Computed values

Formula; Symmetry; System; Functional; Remark; Result; expt.
orthorhombic In3AlPNSb2; Pmm2; SL with (m, n) = (1, 1); LDA; -; DOS near EF (about ±0.4 eV) 0.291 states/eV per atom; -
layered hexagonal aluminum nitride; -; -; PBE; -; average volume per atom 9.9 Å³ per atom; AlN (P63mc): volume 10.43 Å³/atom (diffraction)
BiOCl; P4/nmm; -; SevenNet-0 (machine-learned potential); doubtful: it relaxed to a cell whose proportions differ from the given one's by over 8%; ΔHf -1.33 eV/atom; formation enthalpy -371 kJ/mol (298 K)
FePt2Ni; P4/mmm; -; r2SCAN; -; net spin moment 1.29 μB/atom; -
Al2VSbO8; P3m1; 2 + 2 superlattice; MS2; -; calculated band-gap energy 3.02 eV; -
RuRhNi2; P3m1; -; PBEsol; -; "DOS near EF (about ±0.4 eV) 1.570 states/eV per atom; spin polarisation in the vicinity of the Fermi level -6.56 %; highest spin magnetic moment among all atomic sites 0.169 μB"; -
cubic SiGeO4; F-43m; SL with (m, n) = (1, 1); r2SCAN; -; conduction-band effective mass 0.50 m_e; -
monoclinic W-Mo compound W3Mo; P2/m; -; PBEsol; -; DOS near EF (about ±0.4 eV) 0.515 states/eV per atom; -